DFT (PBEsol) predicts that orthorhombic ordered Ga$_{0.75}$Al$_{0.25}$As (space group Amm2, orthorhombic) (+4.5% shear deformation between [100] and [010]) (remark: without LO-TO splitting) has a highest-frequency Γ mode without LO–TO splitting of 361 cm⁻¹.
MACE-MPA-0+D3(BJ) (machine-learned potential) predicts that alpha-trimagnesium diantimonide ((0001)-plane biaxial strain: -2.25%, cell clamped out of plane) (remark: without LO-TO splitting) has a highest-frequency Γ mode without LO–TO splitting of 267 cm⁻¹.
PET-MAD-S 1.6 (machine-learned potential) predicts that CsInCl2 (space group Cmcm) (remark: without LO-TO splitting) has a highest-frequency Γ mode without LO–TO splitting of 161 cm⁻¹.
PET-OMAD-S (machine-learned potential) predicts that rhombohedral TiSiC$_2$ (space group R3m, rhombohedral) (+0.8% strain applied along the [0001] axis) (remark: without LO-TO splitting) has a highest-frequency Γ mode without LO–TO splitting of 735 cm⁻¹.
MACE-MPA-0 (machine-learned potential) predicts that monoclinic ordered Cd$_{0.6}$Hg$_{0.2}$Zn$_{0.2}$S (space group Cm, monoclinic) (remark: without LO-TO splitting) has a highest-frequency Γ mode without LO–TO splitting of 285 cm⁻¹.
DFT (PBEsol) predicts that rhombohedral ordered Ge$_{0.5}$Si$_{0.5}$C (space group R3m, rhombohedral) (lattice fixed to that of SnSiC$_2$) (remark: without LO-TO splitting) has a highest-frequency Γ mode without LO–TO splitting of 651 cm⁻¹.
PET-OMat-S (machine-learned potential) gives tetragonal ordered CuAl$_{0.5}$In$_{0.5}$Te$_2$ (space group I$\bar{4}$, tetragonal) (remark: without LO-TO splitting) a highest-frequency Γ mode without LO–TO splitting of 286 cm⁻¹.
PET-MAD-S 1.6 (machine-learned potential) gives Hf2NbMo2C5 (space group I4/mmm) (remark: without LO-TO splitting) a highest-frequency Γ mode without LO–TO splitting of 648 cm⁻¹.
PET-OMat-S (machine-learned potential) gives RuRhTi2 (space group P4/mmm) (remark: without LO-TO splitting) a highest-frequency Γ mode without LO–TO splitting of 267 cm⁻¹.
DFT (LDA) gives sinoite (disilicon dinitride oxide) (-2.4% strain applied along the [100] axis) (remark: without LO-TO splitting) a highest-frequency Γ mode without LO–TO splitting of 1107 cm⁻¹.
DFT (PBE) gives β-quartz silicon(IV) oxide (+3% biaxial strain parallel to (0001)) (remark: without LO-TO splitting) a highest-frequency Γ mode without LO–TO splitting of 1128 cm⁻¹. In experiments on unstrained SiO2 (P42/mnm), the highest zone-centre phonon is 966.2 cm⁻¹ (Raman).
PET-OMAD-S (machine-learned potential) gives fluorite zirconium oxide (under 8 GPa pressure) (remark: without LO-TO splitting) a highest-frequency Γ mode without LO–TO splitting of 588 cm⁻¹. When ZrO2 (monoclinic, P21/c) at ambient pressure is measured, the highest zone-centre phonon is 753 cm⁻¹ (powder, Raman spectroscopy).
PET-MAD-S 1.6 (machine-learned potential) predicts that tetragonal ordered In$_{0.5}$Sc$_{0.5}$N (space group P4/mmm, tetragonal) (remark: without LO-TO splitting) has a highest-frequency Γ mode without LO–TO splitting of 518 cm⁻¹.
DFT (LDA) gives an isolated sheet of BiSbI$_6$ (remark: without LO-TO splitting) a highest-frequency Γ mode without LO–TO splitting of 172 cm⁻¹.
MACE-MPA-0 (machine-learned potential) predicts that trigonal RuIr$_3$Ni$_2$Si$_3$ (space group P3m1, trigonal) (remark: without LO-TO splitting) has a highest-frequency Γ mode without LO–TO splitting of 345 cm⁻¹.
GFN1-xTB (tight binding) predicts that trigonal ordered MoSSe$_{0.75}$Te$_{0.25}$ (space group P3m1, trigonal) (remark: doubtful: it relaxed to a cell whose proportions differ from the given one's by over 8%; without LO-TO splitting) has a highest-frequency Γ mode without LO–TO splitting of 370 cm⁻¹.
MACE-MPA-0 (machine-learned potential) predicts that rhombohedral ordered Zn$_{0.5}$Hg$_{0.5}$S (space group R$\bar{3}$m, rhombohedral) (remark: without LO-TO splitting) has a highest-frequency Γ mode without LO–TO splitting of 245 cm⁻¹.
DFT (PBEsol) gives tetragonal Zr$_2$CN (space group P4/mmm, tetragonal) (-1.5% biaxial strain parallel to (100)) (remark: without LO-TO splitting) a highest-frequency Γ mode without LO–TO splitting of 559 cm⁻¹.
PET-MAD-S 1.6 (machine-learned potential) predicts that hexagonal PbSnBi$_2$ (space group P$\bar{6}$m2, hexagonal) (remark: without LO-TO splitting) has a highest-frequency Γ mode without LO–TO splitting of 123 cm⁻¹.
DFT (r2SCAN) predicts that rhombohedral NaNCO (space group R3m, rhombohedral) (+2.4% strain applied along the [0001] axis) (remark: without LO-TO splitting) has a highest-frequency Γ mode without LO–TO splitting of 2273 cm⁻¹.
PET-OMat-S (machine-learned potential) gives monoclinic PtPd$_3$GeSi$_3$ (space group Pm, monoclinic) (remark: without LO-TO splitting) a highest-frequency Γ mode without LO–TO splitting of 359 cm⁻¹.
DFT (PBE) predicts that rhombohedral Al$_2$CS (space group R3m, rhombohedral) (-0.5% strain applied along the [1$\bar{1}$00] axis) (remark: without LO-TO splitting) has a highest-frequency Γ mode without LO–TO splitting of 719 cm⁻¹.
MACE-MPA-0 (machine-learned potential) predicts that tetragonal RhIr$_5$Al$_6$ (space group P4/mmm, tetragonal) (remark: without LO-TO splitting) has a highest-frequency Γ mode without LO–TO splitting of 402 cm⁻¹.
DFT (LDA) gives trigonal MgHg$_2$PAs (space group P3m1, trigonal) (remark: without LO-TO splitting) a highest-frequency Γ mode without LO–TO splitting of 210 cm⁻¹.